{"formula": "Al3NAs2", "sg": "I-4m2", "xc": "PBE+D3(BJ)", "stiffness matrix element C33 [GPa]": 109.3, "stiffness matrix element C44 [GPa]": 56.22, "ν_H": 0.278, "Vickers hardness (empirical model) [GPa]": 7.310, "polycrystalline longitudinal sound velocity [km s⁻¹]": 6.411, "polycrystalline transverse sound velocity [km s⁻¹]": 3.557}
{"formula": "Mg2HfGeO6", "sg": "R3", "xc": "DFT-PBE", "electron effective mass [m0]": 0.43}
{"formula": "AuCa2N", "sg": "Fm-3m", "xc": "WC", "remark": "doubtful: the gap is so narrow that the bands may be inverted", "hole effective mass (harmonic mean over directions) [m0]": 0.235}
{"formula": "CsCl-type PdLi", "sg": "Pm-3m", "xc": "DFT-PBEsol", "ρ_calc [g/cm^3]": 7.296, "average nearest-neighbor distance [Å]": 2.559, "a-axis length [Å]": 2.955, "avg. NN distance at the Pd site (8 neighbors) [Å]": 2.559, "lab value": "a = 2.986 Å (diffraction)"}
{"formula": "ordered Si0.5Ge0.5", "sg": "R-3m", "case": "(0001) plane strained biaxially by +1.5%", "xc": "optB88-vdW", "E_strain [meV atom⁻¹]": 5.331, "⟨σ_∥⟩ (tension positive) [GPa]": 2.498}
{"formula": "Zn2CaP2", "sg": "P-3m1", "xc": "SCAN", "average volume per atom [Å³/atom]": 18.9, "lab value": "volume 19.31 Å³/atom (diffraction)"}
{"formula": "AlCu2Ta", "sg": "P4mm", "xc": "PET-OMat-S (machine-learned potential)", "G_H [GPa]": 55.54, "modulus of elasticity (Hill average) [GPa]": 147.8, "stiffness matrix element C11 [GPa]": 215.6, "stiffness matrix element C12 [GPa]": 102.6, "stiffness matrix element C13 [GPa]": 133.4, "stiffness matrix element C33 [GPa]": 151.3}
{"formula": "wurtzite zinc selenide", "xc": "DFT-PBE", "electron effective mass [m0]": 0.09, "lab value": "ZnSe (zincblende, F-43m): electron mass 0.14 m_e"}
{"formula": "ordered Zr0.5Ti0.5O2", "sg": "I-4m2", "case": "(001) plane strained biaxially by +4.5%", "xc": "GW (G₀W₀@PBE)", "calculated band gap [eV]": 3.32, "lab value": "unstrained Zr0.5Ti0.5O2 (alloy, Pbcn): band gap 3.65 eV (diffuse reflectance at room temperature)"}
{"formula": "Al2GaInO6", "sg": "R3", "case": "(10-10) plane strained biaxially by -1%", "xc": "PBE+D3(BJ)", "remark": "doubtful", "hole effective mass (harmonic mean over directions) [m0]": 1.894}
{"formula": "ZrTi3N4", "sg": "Cmmm", "case": "+1% uniaxial strain along [100]", "xc": "DFT-PBE", "density of states within about 0.4 eV of the Fermi energy [states/eV per atom]": 0.417, "E_strain [meV atom⁻¹]": 1.219, "σ (uniaxial, tension positive) [GPa]": 3.888}
{"formula": "Ni3CoGeSi3", "sg": "Pm", "case": "strained +4.5% in shear between [100] and [010]", "xc": "DFT-PBEsol", "density of states within about 0.2 eV of the Fermi energy [states/eV per atom]": 0.279, "E_strain [meV atom⁻¹]": 10.88, "τ [GPa]": 6.414}
{"formula": "rubidium antimonide", "sg": "Fm-3m", "case": "at a pressure of 2 GPa", "xc": "DFT (LDA)", "lowest q = 0 optical phonon frequency ν_opt (minus sign if imaginary) [1/cm]": 61.79}
{"formula": "hafnium germanate", "sg": "P4/mmm", "xc": "MACE-MPA-0 (machine-learned potential)", "remark": "without LO-TO splitting", "highest Γ-point phonon frequency [1/cm]": 659}
{"formula": "Ti2FeMgO6", "sg": "P1", "xc": "PBE+U", "max. atomic spin moment m_s [Bohr magnetons]": 3.730}
{"formula": "antifluorite magnesium plumbide", "xc": "WC", "bulk modulus [GPa]": 40, "lab value": "bulk modulus 38.6 GPa (Voigt average from measured stiffnesses)"}